Computed values

Measurements on Cu (Fm-3m) find a volume of 11.58 Å³/atom (diffraction).
Task: estimate the optB86b-vdW result for cubic Cu [#225].
Answer: volume 11.7 Å³ per atom

Q: What does PET-OMat-S (machine-learned potential) give for a nanosheet of ordered In0.5Ga0.5S?
A: The lowest optical phonon at the zone centre (negative if imaginary) is 45.20 cm⁻¹.

Measurements on BaCl2 (Pnma) find a formation enthalpy of -205.6 kcal/mol, or -2.972 eV/atom (298 K).
Task: estimate the r²SCAN+rVV10 result for cubic BaCl2 [#225] (remark: doubtful: it includes the strain energy of another functional's geometry).
Answer: formation energy -2.96 eV per atom

Task: estimate the PBE+D3 result for tetragonal Al1 Cu2 In1 Te4 [#82].
Answer: calculated smallest direct gap 0.437 eV

Task: estimate the r2SCAN result for trigonal Ag1 I3 K2 [#164].
Answer: formation energy -1.31 eV per atom

Q: What does PET-OMat-S (machine-learned potential) give for Pt3PdFe3 [R3]?
A: The shear modulus (Hill average) is 59.38 GPa, the Young's modulus (Hill average) is 160.4 GPa, the elastic constant C11 is 282.5 GPa, the elastic constant C12 is 135.9 GPa, the elastic constant C13 is 124.7 GPa and the elastic constant C33 is 280.1 GPa.

Task: estimate the PBEsol result for PdPtGe2 [P4mm].
Answer: volume 15.5 Å³ per atom

Q: What does WC give for orthorhombic Si4 Ta1 Ti2 V1 [#47] (+1.5% strain applied along the [010] axis)?
A: The calculated band gap is 0.00 eV.